- monoclinic LaVI5O16 [P21/c], at the r²SCAN equilibrium geometry: r²SCAN with independent particles and HSE06's gap, where absorption reaches 1 per μm theoretical optical gap 3.69 eV
- orthorhombic Na2ZnSn2S6 [Fdd2]: r²SCAN+rVV10, corrected for spin-orbit coupling theoretical band gap 2.18 eV; vs lab value: band gap 2.71 eV (orthorhombic)
- hexagonal CdSe: BLYP isotropic shear modulus 14.8 GPa, isotropic Young's modulus 39.3 GPa, isotropic Poisson's ratio 0.329, elastic constant C11 59.1 GPa, elastic constant C12 30.8 GPa, elastic constant C13 24.2 GPa; vs lab value: shear modulus 15.3 GPa, Young's modulus 42 GPa, Poisson's ratio 0.37, C11 70.46 GPa (hexagonal, single crystal, 298 K), C12 46.1 GPa (wurtzite), C13 39.3 GPa (single crystal, 298 K)
- spinel ZnFe2O4 [Fd-3m]: r²SCAN+D3 lattice constant a 8.403 Å; vs lab value: a = 8.44 Å (normal spinel, 298 K)
- EuIn2As2 [P63/mmc]: DFT-HSE06 spin moment of Eu 6.93 μB
- cubic NaI [Fm-3m]: B3LYP theoretical band gap 4.91 eV; vs lab value: band gap 5.9 eV
- hexagonal Ni2Mo3O8 [P63mc]: DFT-PBE spin moment of Ni 1.48 μB; vs lab value: ordered moment 1.47 μB (hexagonal, polar honeycomb M2Mo3O8 type, single crystal, for Ni, 2 K, single-crystal neutron diffraction)
- orthorhombic PbB4O7 [Pmn21]: DFT (LDA) volume 8.3 Å³ per atom; vs lab value: volume 8.58 Å³/atom (293 K, diffraction)